compound & symmetry & system & functional & result & experimental value \\
\hline
NbS$_3$-I & - & - & HSE06+D3 & lattice constant a 4.949 Å; cell length b 6.688 Å; unit-cell parameter c 9.271 Å; ρ$_{calc}$ 4.122 g cm⁻³; mean distance to the closest neighbouring atom 2.229 Å; shortest S–neighbor distance in the first coordination shell 1.990 Å & a = 4.963, b = 6.73, c = 9.144 Å (single crystal, single-crystal X-ray diffraction, on the paper's own axes), density = 4.143 g/cm³ (distorted ZrSe3 type) \\
CuAg3Zn2Si2S8 & P1 & - & DFT (r2SCAN) & lattice constant a 6.362 Å; cell length b 6.842 Å; unit-cell parameter c 7.352 Å; ρ$_{calc}$ 4.310 g cm⁻³; mean distance to the closest neighbouring atom 2.236 Å; shortest S–neighbor distance in the first coordination shell 2.110 Å & - \\
CrB-type SiY & - & - & DFT (r2SCAN) & lattice constant a 4.286 Å; cell length b 10.56 Å; unit-cell parameter c 3.837 Å; ρ$_{calc}$ 4.475 g cm⁻³; mean distance to the closest neighbouring atom 2.727 Å; shortest Y–neighbor distance in the first coordination shell 2.957 Å & a = 4.25, c = 3.83 Å (on the paper's own axes), density = 4.53 g/cm³ (X-ray) \\
CoFe$_2$Ni$_5$ & Cmmm, No. 65 & - & DFT-PBEsol & lattice constant a 4.898 Å; cell length b 7.049 Å; unit-cell parameter c 4.902 Å; ρ$_{calc}$ 9.108 g cm⁻³; mean distance to the closest neighbouring atom 2.445 Å & - \\
FeMnNi$_9$Pt & P4mm, No. 99 & - & DFT-PBEsol & lattice constant a 3.537 Å; unit-cell parameter c 10.59 Å; ρ$_{calc}$ 10.45 g cm⁻³; mean distance to the closest neighbouring atom 2.470 Å; shortest Ni–neighbor distance in the first coordination shell 2.450 Å; d$_{max}$ from Ni to its first coordination shell 2.561 Å & - \\
TlY$_3$ & Pm$\bar{3}$m, No. 221 & -0.75% (111) biaxial strain & DFT (r2SCAN) & lattice constant a 4.842 Å; ρ$_{calc}$ 6.893 g cm⁻³; mean distance to the closest neighbouring atom 3.409 Å; shortest Y–neighbor distance in the first coordination shell 3.409 Å; d$_{max}$ from Y to its first coordination shell 3.438 Å; (111) out-of-plane strain 0.525 % & - \\
Be$_4$FeSi & F$\bar{4}$3m, No. 216 & - & DFT (r2SCAN) & lattice constant a 5.812 Å; ρ$_{calc}$ 4.059 g cm⁻³; mean distance to the closest neighbouring atom 2.166 Å & - \\
Pb$_6$S$_2$SeTe$_3$ & Pmmm, No. 47 & +1.5% (001) biaxial strain & hybrid DFT (HSE06) & lattice constant a 4.517 Å; cell length b 6.419 Å; unit-cell parameter c 13.23 Å; ρ$_{calc}$ 7.657 g cm⁻³; mean distance to the closest neighbouring atom 3.145 Å; shortest Pb–neighbor distance in the first coordination shell 3.115 Å & - \\
ferroelectric perovskite CdO$_3$Ti & Pna2$_1$, No. 33 & -2.25% (010) biaxial strain & DFT-PBEsol & lattice constant a 5.295 Å; cell length b 5.391 Å; unit-cell parameter c 7.478 Å; ρ$_{calc}$ 6.480 g cm⁻³; mean distance to the closest neighbouring atom 1.993 Å; shortest Ti–neighbor distance in the first coordination shell 1.927 Å & CdO3Ti (Pna21): a = 5.417, b = 5.348, c = 7.615 Å (diffraction, on the paper's own axes); unstrained CdO3Ti (orthorhombic, Pnma): density = 6.5 g/cm³ (298 K) \\
Sr4Ca4Mg3Ag & P1 & - & DFT (r2SCAN) & lattice constant a 7.027 Å; cell length b 8.148 Å; unit-cell parameter c 9.418 Å; ρ$_{calc}$ 2.399 g cm⁻³; mean distance to the closest neighbouring atom 3.246 Å; shortest Mg–neighbor distance in the first coordination shell 2.865 Å & - \\
CsF$_6$Os & R$\bar{3}$m, No. 166 & under uniaxial strain of -0.5% in the [1$\bar{1}$00] direction & hybrid DFT (HSE06) & lattice constant a 8.096 Å; unit-cell parameter c 8.223 Å; ρ$_{calc}$ 4.649 g cm⁻³; mean distance to the closest neighbouring atom 2.049 Å; shortest Os–neighbor distance in the first coordination shell 1.892 Å; d$_{max}$ from Os to its first coordination shell 1.893 Å & - \\
GaO$_5$SrTa & C2/c, No. 15 & - & DFT (r2SCAN) & lattice constant a 6.925 Å; cell length b 9.262 Å; unit-cell parameter c 7.496 Å; ρ$_{calc}$ 6.324 g cm⁻³; mean distance to the closest neighbouring atom 1.956 Å; angle β between the conventional lattice vectors a and c 114.0 degrees & - \\
NpS2 & P4/nmm & - & DFT-PBEsol & lattice constant a 3.856 Å; unit-cell parameter c 7.457 Å; ρ$_{calc}$ 9.020 g cm⁻³; mean distance to the closest neighbouring atom 2.757 Å & - \\
Ni$_2$PtTi & P4/mmm, No. 123 & -1.5% (001) biaxial strain & DFT (r2SCAN) & lattice constant a 3.655 Å; unit-cell parameter c 3.749 Å; ρ$_{calc}$ 11.95 g cm⁻³; mean distance to the closest neighbouring atom 2.584 Å; shortest Ti–neighbor distance in the first coordination shell 2.584 Å; d$_{max}$ from Ti to its first coordination shell 2.618 Å & - \\
Sc2Mn2Ga2C & C2/m & at 5 GPa & DFT-PBEsol & lattice constant a 10.26 Å; cell length b 3.234 Å; unit-cell parameter c 6.873 Å; ρ$_{calc}$ 6.074 g cm⁻³; mean distance to the closest neighbouring atom 2.115 Å; shortest Mn–neighbor distance in the first coordination shell 1.813 Å & - \\
Pb$_4$Se$_2$Sn$_3$Te$_5$ & R3m, No. 160 & - & DFT (r2SCAN) & lattice constant a 4.499 Å; unit-cell parameter c 77.17 Å; ρ$_{calc}$ 7.294 g cm⁻³ & - \\
C$_{10}$H$_7$N$_3$ & P$\bar{1}$, No. 2 & - & r2SCAN+D3(BJ) & lattice constant a 6.616 Å; cell length b 6.854 Å; unit-cell parameter c 9.374 Å; ρ$_{calc}$ 1.397 g cm⁻³; mean distance to the closest neighbouring atom 1.149 Å; shortest H–neighbor distance in the first coordination shell 1.013 Å & - \\
HfZrTiSiO8 & I-4 & - & DFT-PBEsol & lattice constant a 4.851 Å; unit-cell parameter c 10.38 Å; ρ$_{calc}$ 6.442 g cm⁻³; mean distance to the closest neighbouring atom 1.821 Å & - \\
RuNiCu5Al & Pmm2 & at 4 GPa & DFT (r2SCAN) & lattice constant a 4.137 Å; cell length b 5.123 Å; unit-cell parameter c 4.415 Å; ρ$_{calc}$ 8.954 g cm⁻³; mean distance to the closest neighbouring atom 2.488 Å; shortest Al–neighbor distance in the first coordination shell 2.524 Å & - \\
GaInMgO$_4$ & R3m, No. 160 & -0.8% (0001) biaxial strain & DFT (r2SCAN) & lattice constant a 3.316 Å; unit-cell parameter c 25.46 Å; ρ$_{calc}$ 5.605 g cm⁻³; mean distance to the closest neighbouring atom 1.981 Å; shortest O–neighbor distance in the first coordination shell 1.916 Å; d$_{max}$ from O to its first coordination shell 2.184 Å & - \\
TiCo6Al6 & Immm & +2% biaxial strain in the (001) plane & DFT-PBEsol & lattice constant a 4.960 Å; cell length b 8.146 Å; unit-cell parameter c 8.219 Å; ρ$_{calc}$ 5.633 g cm⁻³; mean distance to the closest neighbouring atom 2.458 Å; shortest Ti–neighbor distance in the first coordination shell 2.683 Å & - \\
LaNiO$_3$ & Imma, No. 74 & -1.5% (001) biaxial strain & DFT (r2SCAN) & lattice constant a 5.298 Å; cell length b 7.464 Å; unit-cell parameter c 5.537 Å; ρ$_{calc}$ 7.450 g cm⁻³; mean distance to the closest neighbouring atom 2.016 Å; shortest Ni–neighbor distance in the first coordination shell 1.894 Å & unstrained LaNiO3 (perovskite, R-3c): density = 7.212 g/cm³ (from unit-cell volume) \\
Al$_2$Ru$_3$Si & Cmmm, No. 65 & +1.5% (100) biaxial strain & DFT (r2SCAN) & lattice constant a 4.141 Å; cell length b 12.70 Å; unit-cell parameter c 2.996 Å; ρ$_{calc}$ 8.118 g cm⁻³; mean distance to the closest neighbouring atom 2.540 Å; shortest Si–neighbor distance in the first coordination shell 2.522 Å & - \\
Bi$_2$Sb$_2$Se$_3$Te$_3$ & Imm2, No. 44 & - & DFT (r2SCAN) & lattice constant a 4.190 Å; cell length b 6.259 Å; unit-cell parameter c 23.09 Å; ρ$_{calc}$ 7.027 g cm⁻³; mean distance to the closest neighbouring atom 2.946 Å & - \\